DFT results

At the PET-OMat-S (machine-learned potential) level, Ni2STe (space group P-4m2) (on the lattice of Cu2STe) (remark: without LO-TO splitting) shows a maximum zone-center phonon frequency (no LO-TO splitting) of 317 cm-1.
According to r²SCAN, Zr2TiPt3GeSi2 (space group Imm2, No. 44) (shear strain of +1.5% between the [010] and [001] directions) (remark: without LO-TO splitting) has a maximum zone-center phonon frequency (no LO-TO splitting) of 339 cm-1.
At the PBEsol level, Ag2PbBr4 (space group C2/m, No. 12) (remark: without LO-TO splitting) shows a maximum zone-center phonon frequency (no LO-TO splitting) of 158 cm-1.
At the PET-OMAD-S (machine-learned potential) level, AlSnS2 (space group R-3m) (remark: without LO-TO splitting) shows a maximum zone-center phonon frequency (no LO-TO splitting) of 416 cm-1.
At the r²SCAN level, ZrAuGa (space group F-43m, No. 216) (remark: without LO-TO splitting) shows a maximum zone-center phonon frequency (no LO-TO splitting) of 195 cm-1.
At the r²SCAN level, CuGa2AsS2 (space group I-4m2, No. 119) (uniaxially strained by -2% along [100]) (remark: without LO-TO splitting) shows a maximum zone-center phonon frequency (no LO-TO splitting) of 355 cm-1.
At the PBEsol level, Li3VSe2Te2 (space group Cmm2, No. 35) (remark: without LO-TO splitting) shows a maximum zone-center phonon frequency (no LO-TO splitting) of 424 cm-1.
At the GFN1-xTB (tight binding) level, hcp Ag (space group P63/mmc) (+2% biaxial strain in the (11-20) plane, other dimensions held) (remark: without LO-TO splitting) shows a maximum zone-center phonon frequency (no LO-TO splitting) of 137 cm-1.
At the HSE06 level, IrN2 (space group P21/c) (-1.5% uniaxial strain along [100]) (remark: without LO-TO splitting) shows a maximum zone-center phonon frequency (no LO-TO splitting) of 993 cm-1.
At the HSE06 level, MnCuZn6 (space group P4/mmm, No. 123) ((001) biaxial strain, ε∥ = +2%, ε⊥ = 0) (remark: without LO-TO splitting) shows a maximum zone-center phonon frequency (no LO-TO splitting) of 190 cm-1.
According to HSE06, Fr2BaCl4 (space group I4/mmm, No. 139) (lattice fixed to that of Fr2PbCl4) (remark: without LO-TO splitting) has a maximum zone-center phonon frequency (no LO-TO splitting) of 286 cm-1.
At the PBEsol level, ordered In0.25Al0.75P (space group P3m1, No. 156) (shear strain of +2.25% between the [0001] and [1-100] directions) (remark: without LO-TO splitting) shows a maximum zone-center phonon frequency (no LO-TO splitting) of 451 cm-1.
According to r2SCAN+D3(BJ), InAl3AsSb3 (space group Cm) (remark: without LO-TO splitting) has a maximum zone-center phonon frequency (no LO-TO splitting) of 353 cm-1.
According to SevenNet-0 (machine-learned potential), Rb2AuCuSe2 (space group C2/m, No. 12) (remark: without LO-TO splitting) has a maximum zone-center phonon frequency (no LO-TO splitting) of 260 cm-1.
According to HSE06, ordered Nb0.75Ta0.25 (space group Fm-3m, No. 225) (remark: without LO-TO splitting) has a maximum zone-center phonon frequency (no LO-TO splitting) of 206 cm-1.
According to PBEsol, BaCu2As2 (space group P4/mmm, No. 123) (remark: without LO-TO splitting) has a maximum zone-center phonon frequency (no LO-TO splitting) of 228 cm-1.
According to PET-OMAD-S (machine-learned potential), chalcopyrite AgTlSe2 ((100) in-plane biaxial strain of -0.75%) (remark: without LO-TO splitting) has a maximum zone-center phonon frequency (no LO-TO splitting) of 178 cm-1.
According to r²SCAN, Sc2ZnSiO6 (space group R3, No. 146) (remark: without LO-TO splitting) has a maximum zone-center phonon frequency (no LO-TO splitting) of 720 cm-1.
At the PBEsol level, Ba2ZnF6 (space group P-3m1, No. 164) (remark: without LO-TO splitting) shows a maximum zone-center phonon frequency (no LO-TO splitting) of 445 cm-1.
According to r²SCAN, SrHSCl (space group P63mc) (remark: doubtful: it relaxed to a cell whose proportions differ from the given one's by over 8%; without LO-TO splitting) has a maximum zone-center phonon frequency (no LO-TO splitting) of 2727 cm-1.
According to r²SCAN, Zr2WIn (space group P4/mmm, No. 123) (remark: without LO-TO splitting) has a maximum zone-center phonon frequency (no LO-TO splitting) of 223 cm-1.
At the MACE-MPA-0 (machine-learned potential) level, Ta2Au3 (space group P4/nmm, No. 129) (remark: without LO-TO splitting) shows a maximum zone-center phonon frequency (no LO-TO splitting) of 142 cm-1.
According to PET-OMAD-S (machine-learned potential), B20 NiSi (space group P213) (remark: without LO-TO splitting) has a maximum zone-center phonon frequency (no LO-TO splitting) of 380 cm-1. As measured, NiSi (Pnma) has a highest zone-centre phonon of 398 cm⁻¹ (film, Raman scattering at room temperature).
According to PBEsol, CdCoSnSe4 (space group I-4, No. 82) (remark: not the ground state; without LO-TO splitting) has a maximum zone-center phonon frequency (no LO-TO splitting) of 250 cm-1.
According to HSE06, AgAuIn2 (space group P4/mmm, No. 123) (P = 10 GPa) (remark: without LO-TO splitting) has a maximum zone-center phonon frequency (no LO-TO splitting) of 205 cm-1.
According to PBEsol, MoCu2Al (space group P4mm, No. 99) (remark: without LO-TO splitting) has a maximum zone-center phonon frequency (no LO-TO splitting) of 333 cm-1.
According to HSE06, InSnSb (space group F-43m) (on the lattice of InSnBi) (remark: doubtful; without LO-TO splitting) has a maximum zone-center phonon frequency (no LO-TO splitting) of 79 cm-1.
According to r²SCAN, BaSrScAsO6 (space group F-43m) (remark: without LO-TO splitting) has a maximum zone-center phonon frequency (no LO-TO splitting) of 761 cm-1.
At the r²SCAN level, RbKZnSn (space group P21/m, No. 11) ((001) biaxial strain, ε∥ = +3.6%, ε⊥ = 0) (remark: without LO-TO splitting) shows a maximum zone-center phonon frequency (no LO-TO splitting) of 228 cm-1.
According to PET-OMat-S (machine-learned potential), rock-salt CdO (uniaxially strained by -2.4% along [001]) (remark: without LO-TO splitting) has a maximum zone-center phonon frequency (no LO-TO splitting) of 298 cm-1. Experiment gives unstrained CdO (rocksalt, Fm-3m) a highest zone-centre phonon of 262 cm⁻¹ (infrared measurements).
According to PBEsol, SiS2 (space group Pnnm, No. 58) (remark: without LO-TO splitting) has a maximum zone-center phonon frequency (no LO-TO splitting) of 507 cm-1. As measured, SiS2 (bulk chain structure of edge-sharing tetrahedra, Ibam) has a highest zone-centre phonon of 630 cm⁻¹ (Raman).
According to PBEsol, RbScGeCl6 (space group P312) (remark: without LO-TO splitting) has a maximum zone-center phonon frequency (no LO-TO splitting) of 305 cm-1.